Simulation summary

Q: What does AM05 give for HfZr$_{3}$S$_{8}$ (P$\bar{4}$3m)?
A: The mean atomic volume is 20.0 Å^3/atom.

Task: estimate the PET-OMat-S (machine-learned potential) result for Cu$_{3}$Al$_{2}$ (C2/m) (+0.5% isotropic strain within the (001) plane).
Answer: mean atomic volume 13.0 Å^3/atom

Task: estimate the DFT-r2SCAN result for Co$_{3}$Zn$_{2}$O$_{8}$ (P6$_{3}$mc) (+1% isotropic strain within the (0001) plane).
Answer: mean atomic volume 9.9 Å^3/atom

Task: estimate the DFT (LDA) result for Pb$_{2}$HfTiO$_{6}$ (P4/mmm).
Answer: mean atomic volume 12.7 Å^3/atom

Q: What does MACE-MPA-0 (machine-learned potential) give for SnGe$_{3}$Si$_{2}$N$_{8}$ (Pm) (under uniaxial strain of +1.5% in the [100] direction)?
A: The mean atomic volume is 12.7 Å^3/atom.

Q: What does PET-OMat-S (machine-learned potential) give for H$_{12}$CrP$_{4}$Cl$_{2}$I (C2/m)?
A: The mean atomic volume is 19.9 Å^3/atom.

Task: estimate the DFT (LDA) result for HfZr$_{2}$TiSi$_{4}$ (Pmm2) (pressure: 8 GPa).
Answer: mean atomic volume 15.4 Å^3/atom

Q: What does DFT-PBE give for SbNb$_{2}$VO$_{10}$ (Pm)?
A: The mean atomic volume is 13.5 Å^3/atom.

Task: estimate the DFT-PBE result for YGaAl4N6 (Cm) (-0.5% biaxial strain in the (001) plane).
Answer: mean atomic volume 11.9 Å^3/atom

Q: What does DFT-PBE give for Cr$_{2}$Tl (I4/mmm) (under uniaxial strain of +1.5% in the [001] direction)?
A: The mean atomic volume is 15.4 Å^3/atom.

Q: What does DFT-PBE give for SnSi$_{4}$ (Imma)?
A: The mean atomic volume is 23.1 Å^3/atom.

Task: estimate the DFT (LDA) result for Mg$_{3}$ZnO$_{4}$ (P4/mmm) (under uniaxial strain of -3% in the [001] direction).
Answer: mean atomic volume 9.0 Å^3/atom

Q: What does DFT-r2SCAN give for TiRu3Al6 (Amm2)?
A: The mean atomic volume is 14.1 Å^3/atom.

Task: estimate the SevenNet-0+D3(BJ) (machine-learned potential) result for cubic antiperovskite Ca3GeO (Pm-3m).
Answer: mean atomic volume 20.5 Å^3/atom
In the lab, it shows a volume of 21.14 Å³/atom (diffraction).

Q: What does MACE-MPA-0 (machine-learned potential) give for Co$_{3}$Pt$_{2}$Cu$_{3}$ (P$\bar{4}$m2) (under uniaxial strain of +0.75% in the [001] direction)?
A: The mean atomic volume is 12.7 Å^3/atom.

Task: estimate the PET-OMat-S (machine-learned potential) result for Ti2S2Te (I41md).
Answer: mean atomic volume 22.6 Å^3/atom

Task: estimate the PET-OMat-S (machine-learned potential) result for Al4P2AsSb (Cm).
Answer: mean atomic volume 23.6 Å^3/atom

Q: What does MACE-MPA-0 (machine-learned potential) give for RbLaSn$_{2}$O$_{6}$ (P4/mmm) (+1.5% isotropic strain within the (100) plane)?
A: The mean atomic volume is 14.3 Å^3/atom.

Q: What does DFT-PBE give for C54 titanium disilicide?
A: The mean atomic volume is 14.2 Å^3/atom.
In experiments on it, the volume is 14.14 Å³/atom (diffraction).

Q: What does r2SCAN+rVV10 give for Ge$_{2}$SbInTe$_{5}$ (P3m1) (-2.4% isotropic strain within the (0001) plane)?
A: The mean atomic volume is 29.0 Å^3/atom.

Task: estimate the MACE-MPA-0 (machine-learned potential) result for Ag2CuSn (Pmm2).
Answer: mean atomic volume 17.9 Å^3/atom

Task: estimate the SevenNet-0+D3(BJ) (machine-learned potential) result for GaAl$_{2}$Sb$_{3}$ (P3m1).
Answer: mean atomic volume 29.1 Å^3/atom

Q: What does DFT-r2SCAN give for lithium scandate (LiScO$_{2}$) (P6$_{3}$/mmc)?
A: The mean atomic volume is 12.5 Å^3/atom.

Q: What does PET-OMAD-S+D3(BJ) (machine-learned potential) give for BaCaHfTiO$_{6}$ (I$\bar{4}$) (pressure: 10 GPa)?
A: The mean atomic volume is 11.8 Å^3/atom.

Task: estimate the DFT-r2SCAN result for Ag$_{12}$Sn$_{3}$Sb (Pmm2).
Answer: mean atomic volume 19.0 Å^3/atom

Q: What does SevenNet-l3i5 (machine-learned potential) give for Sn$_{4}$ZrGe$_{3}$ (P3m1)?
A: The mean atomic volume is 30.0 Å^3/atom.

Task: estimate the DFT-PBEsol result for InF3 (Pnma).
Answer: mean atomic volume 11.5 Å^3/atom
Experimentally, InF3 (R-3c) has a volume of 15.19 Å³/atom (diffraction).

Q: What does rev-vdW-DF2 give for InAgO (Pma2) (under uniaxial strain of +1.6% in the [010] direction)?
A: The mean atomic volume is 19.1 Å^3/atom.

Task: estimate the PET-OMat-S (machine-learned potential) result for Ni$_{2}$AgTe$_{4}$ (Fd$\bar{3}$m).
Answer: mean atomic volume 24.6 Å^3/atom

Q: What does DFT-PBEsol give for Al$_{2}$NP (P$\bar{3}$m1)?
A: The mean atomic volume is 11.6 Å^3/atom.

Q: What does PW91 give for Ti$_{2}$V (P$\bar{6}$m2)?
A: The mean atomic volume is 16.0 Å^3/atom.

Task: estimate the DFT-PBEsol result for Ba$_{2}$TiSnO$_{6}$ (P4/mmm).
Answer: mean atomic volume 13.4 Å^3/atom